[DD-r²SCANH with spin-orbit coupling] Mo2ZrO8 (space group No. 31): computed E_g = 6.04 eV
[r²SCAN (on a learned potential's structures, which DFT didn't relax again where its forces were small, with any size correction from that potential's own relaxations)] tetragonal Na3SbS4 (space group P-421c), ion: Na, by: vacancy, directions: 1: migration barrier for vacancy-mediated Na diffusion = 0.01 eV
[VASP (rev-vdW-DF2)] AlPO4 with the ATS framework at 310 K and 0.7 bar, unary Xe adsorption: Q_ads = 23.1 kJ mol⁻¹, intracrystal diffusional barrier = 1.81 RT
[r²SCAN+rVV10] KBePS4 (space group I-4): crystallographic density D_x = 2.15 g/cm³, E_compound − E_competing phases = -2 meV atom⁻¹, E_coh = 3.88 eV per atom
[r²SCAN+rVV10] ZnCa2N2 (space group No. 139), neutral V_N defect: ΔM_tot per vacancy = 0.00 Bohr magnetons
[our DFT code (PBEsol)] Si: silicon with 1 B and 2 P added, and 2 Si removed, in charge state +1, structure 76e9ec: ΔE vs. initial structure = -1.27 eV
[r²SCAN+U, at the ground state's structure] CaCN2 (space group No. 166): estimated energy gap from the Eu²⁺ 5d level to the bottom of the conduction band = 0.55 eV
[PBE] Ru: crystallographic density D_x = 12.19 g/cm³, E_compound − E_competing phases = 1 meV atom⁻¹, E_coh = 6.76 eV per atom, DOS at E_F = 0.83 per eV per atom; vs measured: density = 12.37 g/cm³ (hcp), cohesive energy = 640 kJ/mol (standard atomisation enthalpy)
[r²SCAN+rVV10] ThCdTeO6 (space group No. 149): DOS effective mass of electrons m_de = 0.59 mₑ, electron effective mass in the lightest direction = 0.60 mₑ, maximum directional electron effective mass = 0.64 mₑ, energy separation to the next conduction band at the CBM = 2.18 eV, hole DOS mass = 10.30 mₑ, hole effective mass in the lightest direction = 4.55 mₑ
[evGW0] NaYO2 (space group R-3m): computed E_g = 7.14 eV
[r²SCAN] Zn2Na2O3 (space group No. 14): magnetic moment = 0.00 μB/atom
[our DFT code (PBEsol)] SiC: 4H-SiC with 2 Cl and 1 H added, in charge state +2, structure 39a844: ΔE vs. initial structure = -1.03 eV
[PBE] OsLa2 (space group No. 139): crystallographic density D_x = 10.35 g/cm³, E_coh = 5.53 eV per atom, DOS at E_F = 0.86 per eV per atom
[optB86b-vdW] Nb2Se (space group P4/nmm): cell volume per atom = 18.9 A^3/atom; vs measured: Nb2Se (C2/m): volume = 18.51 Å³/atom (diffraction)
[VASP (PBEsol with hybrid band edges)] gallium-doped germanium grown at 900 °C with a dopant concentration of 10^19.63 cm⁻³ (remark: in holes, at the solubility limit): log10 of the doping limit per cubic centimeter = 20.67
[our DFT code (r²SCAN)] GaAs-based alloy (GaSb fraction: 45%, dopant: Be, doping level: 10^19.62/cm³, growth temp.: 700 °C, anion share: 0.59): log10 of the free hole concentration p in cm⁻³ = 19.62, log10 of the solid solubility limit in atoms/cm³ = 20.55, supersaturation of the dopant = -0.477 eV
[r²SCAN] YF3 (space group P63/mmc): computed min. direct gap = 8.35 eV
[PBE] SnScBa (space group No. 139): magnetic moment = 0.00 μB/atom
[r²SCAN] Au2Th3Ba (space group No. 123): cell volume per atom = 30.2 A^3/atom
[our DFT code (r²SCAN)] ZnTe doped to 10^19.3 cm⁻³ with arsenic and grown at 1000 °C with the anion chemical potential a fraction 0.3 of the way from the anion-poor to the anion-rich limit: log10 of the free hole concentration p in cm⁻³ = 19.30, supersaturation of the dopant = -0.620 eV
[r²SCAN] Li2TiN2 (space group P-3m1): magnetic moment = 0.00 μB/atom
[r²SCAN] C15 Os2Th: magnetic moment = 0.00 μB/atom
[the study of a defect (r²SCAN+rVV10, against HSE06's band edges, with one trapped carrier's self-interaction removed)] Sr2TeCl2 (space group P-3m1), S on Cl's site: defect formation energy at mid-gap under the most favorable growth conditions = 0.18 eV
[r²SCAN] Mo2AcCsO8 (space group No. 87): electron self-trapping energy = 0.84 eV, separation between the self-trapped electron level and the bottom of the conduction band = 1.96 eV, Mo-centered electron polaron level depth = 1.96 eV
[r²SCAN+rVV10] CsH (space group Cmcm): crystallographic density D_x = 3.95 g/cm³, E_compound − E_competing phases = 16 meV atom⁻¹, E_coh = 1.84 eV per atom; vs measured: CsH (Fm-3m): density = 3410 kg/m³, or 3.41 g/cm³ (298 K), cohesive energy = 82 kcal/mol (atomization energy per formula unit)
[r²SCAN] AlOs (space group No. 221), (210) slab: surface energy = 2.84 J/m²
[our DFT code (r²SCAN)] magnesium-doped CuGaO2 with a dopant concentration of 10^20.3 cm⁻³, annealed at 600 °C after growth at 910 °C, an anion share of 0.7, a copper share of 1 and a hydrogen partial pressure of 10^0 bar (remark: hydrogen from H2 or its compound with the anion, whichever gives it the lower chemical potential): log10 of the compensating charge density in cm⁻³ = 14.65, supersaturation of the dopant = -0.616 eV
[r²SCAN+D4] WOS2 (space group No. 31): formation energy from the elements = -0.75 eV per atom
[r²SCAN] Ta3ZrC4 (space group No. 166): magnetic moment = 0.00 μB/atom
[PBE] theta-CuAl2 (space group I4/mcm): cell volume per atom = 14.9 A^3/atom; vs measured: volume = 14.96 Å³/atom (diffraction)
[G0W0 with the Bethe-Salpeter equation (from r²SCAN)] HgMgO2 (space group No. 166) (remark: estimated for the indirect exciton, with the direct one at 3.60 eV): computed E_g^opt (G0W0+BSE) = 3.09 eV
[our DFT code (r²SCAN)] InSe-based alloy (GaSe fraction: 10%, dopant: Cd, doping level: 10^17.6/cm³, growth temp.: 650 °C, anion share: 0.75) (remark: in holes, at the solubility limit): log10 of the doping limit per cubic centimeter = 17.86